Calculated properties

GaAl2 (space group I4/mmm, #139), (001) face, 5.9 Å slab | DFT-PBE | surface energy 0.95 J/m2
CdZnO2 (space group P3m1), neutral Zn vacancy (site 3 of 3), 36-atom cell, from the pure elements | DFT-PBE | defect formation energy 5.02 eV
ordered Ga0.5Al1.5O3 (space group R-3, #148), (11-20) face, 7.3 Å slab | DFT-HSE06 | computed smallest direct gap 4.978 eV; vs experiment: Ga0.5Al1.5O3 (alloy, R-3c): band gap = 7.88 eV (film, XPS energy-loss onset)
Ga6As5Sb (space group P1, #1) | DFT-PBEsol | lattice constant a 4.050 Å | lattice constant b 6.666 Å | lattice constant c 10.70 Å
ordered AlSe0.5S0.5, Sb on the Se site (SbSe) in a sheet, on 1 of 9 sublattice sites | DFT-r2SCAN (remark: doubtful) | net spin moment of the cell 1 μB
ordered Ga0.5Al0.5As (space group R3m, #160), (11-20) face, 8.0 Å slab | BLYP | computed smallest direct gap 1.668 eV
CoAgAl2 (space group P4/mmm, #123), (110) face, 8.0 Å slab | DFT-PBEsol | work function 4.80 eV
rocksalt PbSe (space group Fm-3m, #225), (001) face, 9.3 Å slab | WC | electron affinity 3.87 eV; vs experiment: PbSe (Fm-3m): electron affinity = 4.2 eV
ordered Hf0.5Ti0.5O2 (space group I4_1md, #109), (110) face, 9.4 Å slab | optB88-vdW (remark: doubtful) | computed band gap 1.24 eV; vs experiment: Hf0.5Ti0.5O2 (orthorhombic, Pbcn): optical gap = 3.42 eV (film, annealed, indirect allowed transition, XPS Hf:Ti 0.38:0.62, optical absorption)
scheelite SrWO4 (space group I41/a), (001) surface, 8.9 Å film | HSE06@PBE | electron affinity 2.19 eV
TiSi (space group Cmmm, #65) | PET-OMAD-S (machine-learned potential) | volume 14.1 Å³/atom
AlBN2 (space group Cm, #8), S on the N site (SN) (4-fold site), on 1 of 16 sublattice sites | rev-vdW-DF2 | substitution energy 4.72 eV
InAl2P2As (space group Imm2, #44), (100) face, 6.0 Å slab | DFT-PBEsol | ionization energy 5.41 eV
PtSi, film, in (010) orientation,, ~7 Å thick, outermost Pt replaced by Ti | DFT-PBEsol | density of states within about 0.2 eV of the Fermi level 0.730 states/eV per atom | largest spin moment on one atom 0.000 μB
HfNb2C3 (space group Immm, #71) | DFT-PBEsol | energy of formation -0.79 eV/atom
Fe2CoCu (space group Pmmm, #47), (110) face, 6.0 Å slab | DFT (LDA) | work function 5.34 eV